DFT results

| crystal | space group | system | method | remark | result | expt. |
|---|---|---|---|---|---|---|
| GeBi2Te4 | I-4m2 | - | PET-OMat-S (machine-learned potential) | - | cell volume per atom 34.2 Å³/atom | GeBi2Te4 (R-3m): volume = 29.61 Å³/atom (diffraction) |
| SnTa | - | (001)-oriented film, about 11 Å thick, with Pb for the outermost Sn | rev-vdW-DF2 | - | WF 4.19 eV | - |
| Cd2SnO4 | C2/m | (110) surface, 12.5 Å film | r2SCAN+rVV10 | - | VBM depth below vacuum 6.61 eV | - |
| GeSi | C2 | Sn_Ge defect (site 2 of 3), 1 in 15 | LMBJ | - | theoretical widest gap in the density of states around E_F 1.008 eV; theoretical E_gap (HOMO-LUMO) 1.008 eV | Si0.5Ge0.5 (alloy, amorphous): optical gap = 1.45 eV (film, hydrogenated a-Si,Ge:H, about 50 at.% Ge, glow discharge, Tauc plot) |
| Br5K2Ni | I4mm | - | hybrid DFT (HSE06) | doubtful | theoretical widest gap in the density of states around E_F 1.126 eV | - |
| Al3Sc2Zn | P63/mmc | (10-10) slab, 9.2 Å film | HISS | doubtful: it includes the strain energy of another functional's geometry | surface energy per unit area 1.43 J/m² | - |
| InPd2RhSn2Y3 | Amm2 | (110) slab, 5.3 Å film | DFT (r2SCAN) | - | average nearest-neighbor distance ⟨d_NN⟩ 2.752 angstrom; extent of the slab's atomic coordinates along the surface normal 4.534 angstrom; minimum nearest-neighbour distance 2.652 angstrom | - |
| Fe13Ge3 | Pm-3m | - | v2-sregTM | - | mean density of states in a window of roughly ±0.4 eV centred on E_F 0.835 states/eV per atom; DOS spin polarization near E_F -31.75 %; maximum local spin moment 2.571 μB | - |